Calculated properties

HSE06 run on Mg3ZnSi4N8 [C2] finished: theoretical energy band gap = 4.6 eV
mBEEF run on MgLaZnIn [No. 216] finished: theoretical energy band gap = 0.0 eV
r2SCAN+D3(BJ) run on ZrSe₂ (zirconium(IV) selenide) [No. 166], freestanding sheet, 4 layers thick finished: theoretical energy band gap = 0.6 eV; vs expt.: ZrSe2 (P-3m1): band gap 1.1 eV (film, doped, 1 layer, 300 K, ARPES)
PBEsol+DMFT run on (001) Cr₃Co surface [No. 63], 4.0-Å-thick slab finished: theoretical energy band gap = 0.0 eV
HSE06 run on Ga2Al2PSb3 [Cm], (010) surface, 6.3 Å film finished: theoretical energy band gap = 0.6 eV
HSE06 run on (100) SrCaNb₂O₆ surface [No. 121], 11.2-Å-thick slab finished: theoretical energy band gap = 0.0 eV
PBEsol+DMFT run on VMnFeGa [F-43m] finished: theoretical energy band gap = 0.0 eV
HSE03 run on Ca₂SiS₄ (calcium thiosilicate) [No. 70] finished: theoretical energy band gap = 3.5 eV
BEEF-vdW run on (010) NbMo₅ surface [No. 12], 8.9-Å-thick slab finished: theoretical energy band gap = 0.0 eV
N12 run on Pt₂SnBi, thin (001)-oriented layer, thickness ≈ 15 Å, indexed as {10-10} in the underlying hexagonal cell, Sb substituted for the outermost Bi finished: theoretical energy band gap = 0.0 eV
HSE03 run on BeZn3S2Se2 [R3m], (11-20) surface, 7.6 Å film finished: theoretical energy band gap = 3.4 eV
HSEsol run on SrNi₂ZnF₈ [No. 65] finished: theoretical energy band gap = 5.6 eV
optB88-vdW run on Sn₄PbSe₅S [No. 12] finished: theoretical energy band gap = 0.0 eV
HSE06 run on Rb2CoF6 [Fm-3m] (remark: doubtful: the run may have ended in a false, metastable or unconverged electronic or spin state) finished: theoretical energy band gap = 2.0 eV
MS1 run on (100) CaLa₅Au₆ surface [No. 71], 7.9-Å-thick slab finished: theoretical energy band gap = 0.0 eV
HISS run on (100) NiHfAs₂ surface [No. 129], 9.5-Å-thick slab finished: theoretical energy band gap = 0.0 eV
HSE06 run on Ta₂CoSi₂ [No. 71] finished: theoretical energy band gap = 0.0 eV
GGA-PBEsol run on Ba₂SrRu₃O₉ [No. 166] finished: theoretical energy band gap = 0.0 eV
HISS+SOC run on (110) Pb₂Sn₂S₃Se surface [No. 99], 14.7-Å-thick slab finished: theoretical energy band gap = 0.8 eV
PBEsol+D3 run on Li₄Mg₄BiAs₃ [No. 215] finished: theoretical energy band gap = 0.6 eV
HSE06 run on LiSbS [P21/m], (010) surface, 10.9 Å film (remark: doubtful: the cells may differ in a second way, such as a distortion that only some of them made, so their differences needn't come from the stated change) finished: theoretical energy band gap = 0.0 eV
HSE06 run on (010) BaPtZn₃ surface [No. 36], 12.0-Å-thick slab finished: theoretical energy band gap = 0.0 eV
GGA-PBEsol run on (112̄0) Ti₂In₂N surface [No. 166], 9.4-Å-thick slab finished: theoretical energy band gap = 0.0 eV
r²SCAN run on GaAl4P4As [Cm], (010) surface, 3.9 Å film finished: theoretical energy band gap = 2.5 eV
GGA-PBEsol run on (101̄1) SrCu₂Se₂ surface [No. 164], 9.5-Å-thick slab finished: theoretical energy band gap = 0.8 eV
HISS run on (010) Sc₂BiSbO₈ surface [No. 65], 3.5-Å-thick slab finished: theoretical energy band gap = 3.1 eV
HSE06 run on (110) Pd₂NiTe₂ surface [No. 72], 10.9-Å-thick slab finished: theoretical energy band gap = 0.0 eV
HSE06 run on BaSrCa₂Zn₂N₄ [No. 38] finished: theoretical energy band gap = 1.4 eV
OFR2 run on SrNi2Ge [R-3m] finished: theoretical energy band gap = 0.0 eV
HSE06 run on (001) Sc₂NO surface [No. 15], 11.1-Å-thick slab finished: theoretical energy band gap = 0.0 eV
GGA-PBEsol run on CdIn₂SnAs₂P₂ [No. 42] (remark: doubtful: the gap is so narrow that the bands may be crossed or inverted) finished: theoretical energy band gap = 0.0 eV
HSE06+D3 run on ZrSn₂S₆ [No. 162] finished: theoretical energy band gap = 1.6 eV